Simulation summary

compound; space group; functional; remark; ΔEf [eV/atom]; measured
CrTiMoN3; P3m1; r²SCAN; doubtful: it includes the strain energy of another functional's geometry; -1.0; -
3R-molybdenum ditelluride; -; PET-OMat-S (machine-learned potential); doubtful: it includes the strain energy of another functional's geometry; -0.3; MoTe2 (P21/m): formation enthalpy = -84 kJ/mol (powder, 298.15 K, quoted from O'Hare and Hope)
RhSn; P6_3/mmc, hexagonal; GGA-PBEsol; -; -0.2; -
ordered Ga0.5Al0.5Sb; C2/m, monoclinic; GGA-PBE; -; 0.0; -